TiNi (P-3): theory against experiment

Volume
- calculated, MACE-MPA-0 (machine-learned potential): 13.6 Å³/atom
- calculated, PET-OMAD-S (machine-learned potential): 13.07 Å³/atom
- calculated, r2SCAN: 13.33 Å³/atom
- calculated, PBEsol: 13.08 Å³/atom
- calculated, MEAM (force field): 13.49 Å³/atom
- calculated, HSE06: 13.36 Å³/atom
- measured: 13.66 Å³/atom (diffraction)

Lattice constant c
- calculated, r2SCAN: 5.329 Å
- measured: 5.27 Å (diffraction)

Lattice constant a
- calculated, r2SCAN: 7.212 Å
- measured: 7.341 Å (diffraction)